Calculated properties

PBEsol predicts that Co1 Ir1 Pt1 Ti1 (F-43m) (remark: without LO-TO splitting) has a highest zone-center phonon frequency of 185 cm-1.
rVV10 predicts that phenanthrene (C14H10) (at 3 GPa) (remark: doubtful: the cell isn't fully relaxed; without LO-TO splitting) has a highest zone-center phonon frequency of 3166 cm-1. Measurements on C14H10 (P21) at ambient pressure find a highest zone-centre phonon of 3088 cm⁻¹ (295 K, Raman scattering).
SevenNet-0 (machine-learned potential) gives KVHFI2 (Pmmm) (remark: without LO-TO splitting) a highest zone-center phonon frequency of 1445 cm-1.
PET-OMat-S (machine-learned potential) predicts that Al1 Ga3 N1 Sb3 (Pmm2) (remark: without LO-TO splitting) has a highest zone-center phonon frequency of 362 cm-1.
MACE-MPA-0+D3(BJ) (machine-learned potential) gives Hg1 S1 Se1 Zn1 (P3m1) (-1.5% biaxial strain in the (10-10) plane) (remark: without LO-TO splitting) a highest zone-center phonon frequency of 299 cm-1.
rVV10 predicts that perfluoronaphthalene (C10F8) (at 1.5 GPa) (remark: without LO-TO splitting) has a highest zone-center phonon frequency of 1638 cm-1.
r2SCAN+D3(BJ) gives tetrafluorobenzene (C6H2F4) (P2_1/c) (at 6 GPa) (remark: without LO-TO splitting) a highest zone-center phonon frequency of 3313 cm-1.
SevenNet-l3i5 (machine-learned potential) gives Bi1 Cu6 Sn1 (P-6m2) (remark: without LO-TO splitting) a highest zone-center phonon frequency of 210 cm-1.
MACE-MPA-0 (machine-learned potential) gives TiNb3C2P2 (P3m1) (remark: without LO-TO splitting) a highest zone-center phonon frequency of 537 cm-1.
PET-MAD-S 1.6 (machine-learned potential) predicts that S4 Sn3 Te4 Ti1 (C2) (remark: without LO-TO splitting) has a highest zone-center phonon frequency of 302 cm-1.
PBEsol predicts that Br6 Cs1 K1 W1 (F-43m) (remark: without LO-TO splitting) has a highest zone-center phonon frequency of 214 cm-1.
rVV10 predicts that C6H9AlF3NO (P21/c) (remark: without LO-TO splitting) has a highest zone-center phonon frequency of 3553 cm-1.
EAM (force field) gives Ag1 Al1 Cu3 Ni3 (R3m) (remark: without LO-TO splitting) a highest zone-center phonon frequency of 283 cm-1.
MACE-MPA-0 (machine-learned potential) gives Gd3Si7 (Cmmm) (remark: without LO-TO splitting) a highest zone-center phonon frequency of 419 cm-1.
r2SCAN gives Ca2 Si1 Zn1 (Fm-3m) (remark: without LO-TO splitting) a highest zone-center phonon frequency of 213 cm-1.
PBEsol gives lanthanum lutetium oxide (LaLuO3) (P3m1) (remark: without LO-TO splitting) a highest zone-center phonon frequency of 516 cm-1.
PET-OMat-S (machine-learned potential) predicts that Mn8Sn (I4/mmm) (remark: without LO-TO splitting) has a highest zone-center phonon frequency of 313 cm-1.
PET-OMat-S (machine-learned potential) gives Hg2 Pb3 S4 Te1 (Imm2) (remark: without LO-TO splitting) a highest zone-center phonon frequency of 222 cm-1.
MACE-MPA-0 (machine-learned potential) predicts that Al1 As1 In4 Sb4 (I-4m2) (remark: without LO-TO splitting) has a highest zone-center phonon frequency of 279 cm-1.
HSE06 predicts that Au6NiBi (P4/mmm) (remark: without LO-TO splitting) has a highest zone-center phonon frequency of 154 cm-1.
PET-OMat-S (machine-learned potential) predicts that Cu5 Ni1 Ru2 (C2/m) (remark: without LO-TO splitting) has a highest zone-center phonon frequency of 271 cm-1.
PET-MAD-S 1.6 (machine-learned potential) gives dhcp aluminum (+0.75% biaxial strain in the (0001) plane) (remark: without LO-TO splitting) a highest zone-center phonon frequency of 341 cm-1.
PET-OMAD-S (machine-learned potential) predicts that Ga1 Pt1 Ti4 (I422) (remark: without LO-TO splitting) has a highest zone-center phonon frequency of 305 cm-1.
SevenNet-0 (machine-learned potential) gives Sr2ZrNbO6 (C2/m) (remark: without LO-TO splitting) a highest zone-center phonon frequency of 673 cm-1.